cubic LiPt3 (space group No. 221)
functional: rVV10+U+SOC
density of electronic states g(E) within roughly 0.2 eV on either side of the Fermi level: 0.597 states/eV per atom

Ta5NbMo6 (space group Immm)
functional: DFT (PBEsol)
theoretical band gap: 0.0 eV

rhombohedral InAlSe2 (space group No. 166)
functional: RPA@r2SCAN
formation energy: -0.8 eV/atom

tetragonal CrPd3 (space group No. 139), -0.8% biaxial strain in the (001) plane
functional: DFT (r2SCAN)
remark: doubtful
ΔE vs. the undeformed cell: 0.884 meV per atom
mean in-plane normal stress in the tension-positive convention: -1.229 GPa

orthorhombic Sc4S3 (space group No. 65), +3.38% shear strain between [010] and [100]
functional: BLYP
density of electronic states g(E) within roughly 0.2 eV on either side of the Fermi level: 0.540 states/eV per atom

trigonal LaBiGeN2O2 (space group No. 156)
functional: MACE-MPA-0 (machine-learned potential)
lowest zone-centre optic mode frequency (negative when imaginary): 54.85 cm⁻¹

rhombohedral ZnSiO3 (space group No. 155), -0.5% biaxial strain in the (0001) plane
functional: rigid-ion Morse (force field)
mean atomic volume: 9 A^3/atom
experiment: unstrained ZnSiO3 (C2/c): volume 11.05 Å³/atom (diffraction)

monoclinic C10H8N2S2 (space group No. 14)
functional: DD-r2SCANH
theoretical smallest valence-to-conduction band gap at the same k-point: 4.947 eV